{"formula": "Pt₃NbS₆Se₂", "sg": "P2/m", "xc": "PBE+D3(BJ)", "average nearest-neighbor distance at the 6-coordinate Nb site [Å]": 2.476}
{"formula": "B2 AlIr", "case": "-3% strain along [111], no Poisson relaxation", "xc": "r²SCAN", "remark": "doubtful", "density of states N(E) averaged over approximately EF ± 0.2 eV [states/eV per atom]": 0.195}
{"formula": "CsKF2", "sg": "P4/mmm", "xc": "mBJ", "remark": "doubtful", "direction-averaged hole mass mh (harmonic mean) [m₀]": 1.880}
{"formula": "Bi₂Te₃", "case": "freestanding sheet", "xc": "r²SCAN", "conduction-band effective mass [m₀]": 0.12}
{"formula": "PtS", "sg": "P4₂/mmc", "case": "+3% (100) biaxial strain", "xc": "rev-vdW-DF2", "calculated VBM–CBM gap [eV]": 0.00, "experiment": "PtS (tetragonal, B17, P42/mmc): band gap 0.64 eV (polycrystal, thermal gap, p-type)"}
{"formula": "ordered Nb₀.₅Ta₀.₅W", "sg": "P4mm", "xc": "GGA-PBEsol", "remark": "without LO-TO splitting", "highest phonon wavenumber at q = 0 (without LO–TO splitting) [cm⁻¹]": 246}
{"formula": "ordered HgS₀.₈Se₀.₂", "sg": "I-4m2", "xc": "SCAN", "remark": "doubtful: it includes the strain energy of another functional's geometry", "enthalpy of formation [eV/atom]": -0.17}
{"formula": "PdCo₃Te₄", "sg": "P2/m", "xc": "GGA-PBEsol", "remark": "doubtful", "density of states N(E) averaged over approximately EF ± 0.2 eV [states/eV per atom]": 0.941}
{"formula": "ordered GeS₀.₅Se₁.₅", "case": "freestanding sheet", "xc": "PET-OMAD-S (machine-learned potential)", "enthalpy of formation [eV/atom]": -0.18}
{"formula": "SnSi₂", "sg": "I-4m2", "case": "-2.25% (001) biaxial strain", "xc": "PET-OMAD-S (machine-learned potential)", "cell volume per atom [Å^3/atom]": 23.8}
{"formula": "hexagonal TiBaS₃", "sg": "P6₃/mmc", "xc": "SevenNet-l3i5 (machine-learned potential)", "cell volume per atom [Å^3/atom]": 23.5, "experiment": "volume 22.92 Å³/atom (diffraction)"}
{"formula": "In₂TaScAs₂", "sg": "F222", "xc": "PBE+SOC", "density of states N(E) averaged over approximately EF ± 0.2 eV [states/eV per atom]": 0.467}